Simulation summary

Co2Ge (Pnma)
functional: PBEsol
volume: 11.1 Å³/atom

monoclinic Mn3WB4 (Pm, no. 6)
functional: r2SCAN+DMFT at 600 K with a fixed double counting
relative change in resistivity for a tenfold reduction in the assumed scattering rate: 10 %
paramagnetic PF (DMFT, 600 K): 0.3 μW/(cm K²)
paramagnetic DMFT electronic thermal conductivity at 600 K: 12.8 W/mK

CdI2-type HfTe2
functional: r2SCAN
computed energy gap: 0.00 eV

Sc4Zn (I4/mmm)
functional: r2SCAN
volume: 22.7 Å³/atom

Ta5W3 (P4/mmm)
functional: r2SCAN
energy width of the hyperbolic regime: 0.00 eV
CIELAB chroma C*ab: 2
L*: 77
a* value: -1
CIE b*: 2
smallest eigenvalue of the plasma frequency tensor: 5.59 eV

rhombohedral Zr7Ba2O16 (R-3, no. 148), temperature: 300
functional: HSE06
lattice thermal conductivity along the c axis at 300 K (BTE, HSE06): 5.69 W/mK

La3Ga5SnO14 (P321), (11-21) surface
functional: r2SCAN
surface energy γ: 1.11 J m-2

monoclinic Ga3Sr3N5 (C2/c, no. 15)
functional: r2SCAN
net spin moment: 0.00 μB per atom

tetragonal NbTi2La2CsO10 (P4mm, no. 99)
functional: an optimally tuned hybrid (PBE-based)
tuned percentage of short-range HF exchange: 25.3 %
Wannier function spread (tuning orbital): 1.07 Å²

monoclinic HgAg2GeS4 (Pc, no. 7), temperature: 300
functional: Boltzmann equation in the hybrid HSE06
HSE06-BTE ⟨κl⟩ at 300 K: 0.53 W/mK
min. principal κL (300 K, BTE, HSE06): 0.512 W/mK
anisotropy factor κ_lat(max)/κ_lat(min) at T = 300 K from the BTE with the HSE06 hybrid functional: 1.08
average phonon broadening relative to mode frequency at 300 K from the BTE with the HSE06 hybrid functional: 6.95 %
off-diagonal share of the lattice thermal conductivity at 300 K in an HSE06 BTE calculation: 24.61 %

LaCO (C2/m)
functional: r2SCAN+rVV10
heat of formation: -2.15 eV/atom
experiment: formation enthalpy -1339 kJ/mol for La2O2C2 (CO equilibrium pressure over La2O3 + C)

rhombohedral ZrMgO3 (R-3, no. 148), temperature: 300
functional: HSE06
HSE06 lattice thermal conductivity along the most conductive direction at 300 K: 8.77 W/mK
mean lattice contribution to the thermal conductivity at 300 K with all elements monoisotopic (Boltzmann equation, HSE06): 8.77 W/mK
4-phonon scattering normalised by total scattering for heat-transporting modes at 300 K (phonon Boltzmann equation, HSE06 hybrid DFT): 4.9 %
thermal-conductivity-weighted median phonon mean free path at 300 K from HSE06 BTE calculations: 57.4 nm
lattice contribution to the a-axis thermal conductivity at 300 K (HSE06 + BTE): 8.58 W/mK
phononic thermal conductivity κph parallel to the crystallographic b axis at 300 K from the BTE at the HSE06 level: 8.58 W/mK

rhombohedral InZnAsTe (R3m, no. 160)
functional: HSE06 with spin-orbit coupling
HSE06 single-axis weight of the spin polarisation at the bottom of the conduction band: 50 %
HSE06 spin splitting at the conduction band minimum: 2 meV
bandgap calculated using HSE06 with SOC: 0.67 eV
HSE06 spin-splitting energy ΔE at the VBM: 0.000 meV
ΔSO (HSE06+SOC): 0.595 eV
HSE06 k-linear spin-splitting coefficient at the VBM: 0.02 eV Å

tetragonal Tl2Cu2Zr3 (I4/mmm, no. 139)
functional: r2SCAN
net spin moment: 0.00 μB per atom

orthorhombic GaLa3O6 (Cmc2_1, no. 36)
functional: Boltzmann equation in r2SCAN
ratio of coherence conductivity κc to total lattice thermal conductivity κL at 300 K (BTE with the r2SCAN functional): 11.48 %
κL,max/κL,min at 300 K (r2SCAN, BTE): 1.65
κ_lat along the lowest-conductivity axis (T = 300 K, BTE, r²SCAN): 2.54 W/mK
mode-averaged phonon linewidth normalized by frequency at 300 K with the r2SCAN meta-GGA: 2.6 %
Tr(κL)/3 at 300 K from DFT (r2SCAN) and the Boltzmann transport equation: 3.23 W/mK

tetragonal Cd4CsP3 (P4/mmm, no. 123), temperature: 900, bands: hse06, doping: 19
functional: Boltzmann transport at a constant relaxation time (r2SCAN's bands fitted to HSE06's, with spin-orbit coupling)
S (p = 10¹⁹ cm⁻³, T = 900 K, constant τ): 489 uV/K
conductivity mass of holes (p = 10¹⁹ cm⁻³, T = 900 K): 1.02 m_0
hole Fermi-surface complexity factor (carrier density 10¹⁹ cm⁻³, T = 900 K): 1.8
peak thermoelectric power factor (PF) for holes at 900 K with a constant relaxation time of 10 fs: 47.6 μW/(cm K²)
maximum p-type power factor along the best axis at 900 K (τ = 10 fs): 69.5 μW/(cm K²)
best-to-worst-axis S²σ ratio at 900 K, at the hole concentration that maximizes the best-axis S²σ: 12.2

O3-TiNaO2
functional: r2SCAN
volume: 10.6 Å³/atom

rhombohedral Co2FeSc (R-3m, no. 166)
functional: r2SCAN
highest magnetic moment on any atom: 2.80 Bohr magnetons
magnetisation μ0M: 1.04 T
absolute value of the spin polarization at EF: 55 %
energy change from FM to the most stable non-FM ordering: 143 meV per magnetic atom

monoclinic V2CaO6 (C2/m, no. 12)
functional: r2SCAN
ρ: 3.10 g/cm3
signed distance to the hull of all other phases (positive above): -11 meV per atom
E_coh per atom: 5.98 eV/atom

WC-type MoN (P-6m2)
functional: r2SCAN, quasi-harmonic to first order
r2SCAN-calculated average linear thermal expansivity at T = 300 K: 7.5 10⁻⁶/K
r2SCAN average linear TEC in the range 300–1000 K: 8.74 10⁻⁶/K
Grüneisen γ (300 K, r²SCAN): 2.39
isochoric temperature derivative of pressure at 300 K from r2SCAN: 8.07 MPa/K

TiMnGa2 (P4/mmm)
functional: r2SCAN
compression modulus: 108 GPa

tetragonal GaSiO3 (I4_1/a, no. 88)
functional: r2SCAN0
volume: 15.7 Å³/atom

monoclinic GaMg2SbN4 (Pc, no. 7), (010) slab
functional: r2SCAN+rVV10
E_vac − E_VBM: 5.35 eV

plattnerite (PbO2)
functional: r2SCAN
net spin moment: 0.00 μB per atom

rhombohedral ZnCo4Si3 (R3, no. 146)
functional: r2SCAN
volume: 11.0 Å³/atom

Zr2AsTe2 (R-3m), spin-orbit: if heavy
functional: the bands' velocities (r2SCAN, with PBEsol's spin-orbit correction)
ωp (r2SCAN + SOC correction, if any): 3.37 eV

tetragonal InCu3Te4 (P-4m2, no. 115)
functional: Boltzmann equation in r2SCAN+rVV10
ratio of coherence conductivity κc to total lattice thermal conductivity κL at 300 K (BTE with the r2SCAN functional): 1.08 %
mean relative spectral width of the phonon modes at 300 K from Boltzmann transport theory at the r²SCAN level: 1.41 %

orthorhombic Bi2SeS2 (Pnma, no. 62), wavelength: 589
functional: HSE06 with independent particles
ion-clamped IPA dielectric constant computed on HSE06 bands: 10.28

orthorhombic TiSc2O5 (Amm2, no. 38)
functional: r2SCAN
static dielectric constant: 19.2

orthorhombic ZnCa2O3 (Cmc2_1, no. 36)
functional: r2SCAN
compression modulus: 101 GPa

hexagonal Al3Ta2Hf2 (P6/mmm, no. 191)
functional: r2SCAN, for the best-conducting or the mean polarisation
remark: above a zero of ε1 at 0.47 eV that is too damped to count
lowest plasmon energy for the most conductive or the average polarisation: 18.71 eV

MgCd2ZnSe4 (I-4)
functional: DD-r2SCANH with spin-orbit coupling
computed energy gap: 2.56 eV